Calculated properties

As measured, ZnO (Fm-3m) has a density of 6.91 g/cm³ (rock salt) and a = 4.275 Å (rocksalt, powder, 298 K, quenched to 1 bar, X-ray diffraction).
Task: estimate the r2SCAN result for B1 ZnO.
Answer: density 6.902 g/cm³ and lattice constant a 4.278 Å

Task: estimate the PBE result for ordered AlP₀.₅As₀.₅ (C2).
Answer: hole mass (harmonic mean over directions) 0.287 m_e, shear modulus (Hill average) 43.27 GPa, Young's modulus (Hill average) 108.8 GPa, Poisson's ratio (Hill average) 0.257 and Vickers hardness (empirical estimate) 6.534 GPa

Q: What does mBJ give for Sc₂AsPO₈ (I4̄m2) (ε_biax = +0.75% in the (001) plane)?
A: The hole mass (harmonic mean over directions) is 4.308 m_e.

Q: What does PBE give for Be₂Li₂CTe (P4mm) (at 15 GPa)?
A: The lattice constant a is 3.257 Å, the lattice constant c is 6.180 Å, the density is 4.344 g/cm³, the mean distance to the nearest neighbour is 2.038 Å and the change in volume is -16.71 %.

Q: What does vdW-DF give for RhIr3O8 (Cmmm) (+1% biaxial strain in the (001) plane)?
A: The volume is 11.4 Å³ per atom.

Task: estimate the rSCAN result for Rb₂BiNbO₆ (rubidium bismuth niobium oxide) (Fm3̄m) (remark: doubtful).
Answer: hole mass (harmonic mean over directions) 1.444 m_e

Q: What does MACE-MPA-0 (machine-learned potential) give for intermetallic CoNi₂Cu₃Sn₂ (Pm) (uniaxial strain ∥ [100]: +3%, transverse dimensions constant)?
A: The energy relative to the unstrained cell is 7.048 meV/atom and the uniaxial stress, positive in tension is 5.303 GPa.

In experiments on Sr2Fe2O5 (Ima2), a = 15.598, b = 5.661, c = 5.531 Å (diffraction, on the paper's own axes).
Task: estimate the PBEsol result for Sr2Fe2O5 (Ima2) (spins ferromagnetic).
Answer: lattice constant a 16.12 Å, lattice constant b 5.396 Å, lattice constant c 5.353 Å, density 5.235 g/cm³ and mean distance to the nearest neighbour 2.001 Å